Simulation summary

orthorhombic GaBa2AsP [Pmmn, #59], (100)-oriented surface, 8.6 Å thick | DFT-HSE06 | calculated smallest direct gap 1.580 eV
CsNa2F3 [Immm] | DFT-HSE06 | calculated smallest direct gap 7.697 eV
rhombohedral AlLuMgO4 [R3m, #160] | DFT-r2SCAN | calculated smallest direct gap 4.365 eV
orthorhombic Ga3PAs2 [Cmc21, #36] | HSE12 | calculated smallest direct gap 1.810 eV
monoclinic TaMg2N3 [C2/c, #15], (110)-oriented surface, 14.9 Å thick | r2SCAN+SOC | calculated smallest direct gap 2.408 eV
RbNa2Bi [Fm-3m], (110) surface, 11.3 Å film | DFT-r2SCAN | calculated smallest direct gap 0.354 eV
orthorhombic Au3Rb5O2 [Pbam, #55], (100)-oriented surface, 11.0 Å thick | HISS | calculated smallest direct gap 2.148 eV
orthorhombic SrLiAs [Pnma, #62], (010)-oriented surface, 6.7 Å thick | DFT-r2SCAN | calculated smallest direct gap 1.391 eV
orthorhombic SnCu2S3 [Imm2, #44], (010)-oriented surface, 5.7 Å thick | DFT-HSE06 | calculated smallest direct gap 1.503 eV
monoclinic AuKCl2 [C2/m, #12], (100)-oriented surface, 12.2 Å thick | HISS | calculated smallest direct gap 5.783 eV
hexagonal ZrSe2 [P-6m2, #187], two-dimensional crystal, 5-layer | HSE03 | calculated smallest direct gap 1.585 eV; vs expt.: bulk ZrSe2 (P-3m1): smallest direct gap 1.61 eV
trigonal AuLaAsH [P3m1, #156], (11-20)-oriented surface, 8.7 Å thick | DFT-HSE06 | calculated smallest direct gap 1.155 eV
cubic CsBH4 [F-43m, #216], (001)-oriented surface, 10.8 Å thick | GW (G₀W₀@r2SCAN) (remark: doubtful) | calculated smallest direct gap 8.913 eV
monoclinic ordered SnSSe0.5Te0.5 [Pm, #6], two-dimensional crystal, 1L | HSE12 | calculated smallest direct gap 0.797 eV
monoclinic ordered In0.2Ga0.8As0.8Sb0.2 [Cm, #8], (010)-oriented surface, 4.1 Å thick | DFT-HSE06 | calculated smallest direct gap 2.227 eV
monoclinic ordered MoSSe0.5Te0.5 [Cm, #8] | r2SCAN+D3(BJ) | calculated smallest direct gap 1.352 eV
monoclinic BiCa2F [P21/c, #14] | DFT-PBEsol | calculated smallest direct gap 0.987 eV
MgHgSe2 [I-42d], (110) surface, 6.4 Å film | HSE12 | calculated smallest direct gap 2.722 eV
rhombohedral ordered Mg0.25Hg0.75S0.75Se0.25 [R3m, #160], (11-20)-oriented surface, 8.3 Å thick | HISS+SOC | calculated smallest direct gap 2.215 eV
monoclinic ordered Mg0.5Hg0.5S [Cm, #8], (010)-oriented surface, 6.2 Å thick | PBEsol+D3 | calculated smallest direct gap 1.875 eV
monoclinic Rb2TeO2F4 [C2/m, #12], (110)-oriented surface, 5.2 Å thick | DFT-PBEsol | calculated smallest direct gap 3.254 eV
tetragonal Al3AsSb2 [I-4m2, #119] | PBEsol+D3 | calculated smallest direct gap 0.902 eV
tetragonal ordered NaIn0.5Ga0.5Se2 [I-4, #82], (100)-oriented surface, 13.4 Å thick | DFT-HSE06 | calculated smallest direct gap 2.285 eV
orthorhombic Al2InN3 [Imm2, #44] | DFT-HSE06 | calculated smallest direct gap 3.046 eV